C5H3ClN2O2 (P1): calculated and measured properties

### Volume
| source | value | notes |
|---|---|---|
| LDA | 10.2 Å³/atom | calculated |
| r2SCAN+D4 | 11.32 Å³/atom | calculated |
| optB88-vdW | 10.81 Å³/atom | calculated |
| r2SCAN+D3(BJ) | 11.24 Å³/atom | calculated |
| rVV10 | 11.21 Å³/atom | calculated |
| HSE06+D3(BJ) | 11.72 Å³/atom | calculated |
| r2SCAN+rVV10 | 11.02 Å³/atom | calculated |
| vdW-DF3-opt1 | 10.85 Å³/atom | calculated |
| lab | 11.50 Å³/atom | 100 K, diffraction |